{"formula": "clinohedrite (CaZnSiO4·H2O)", "xc": "r²SCAN", "volume [Å^3/atom]": 10.7, "expt.": "volume = 10.78 Å³/atom (diffraction)"}
{"formula": "B3Be2KO7", "sg": "C2/c, monoclinic", "xc": "r²SCAN", "volume [Å^3/atom]": 10.7, "expt.": "volume = 10.75 Å³/atom (293 K, diffraction)"}
{"formula": "AlPSi", "sg": "P3m1, trigonal", "xc": "r²SCAN", "volume [Å^3/atom]": 20.5}
{"formula": "Na2(H2SeO3)(SeO4)·H2O", "sg": "Cmc21", "xc": "r²SCAN", "volume [Å^3/atom]": 11.4}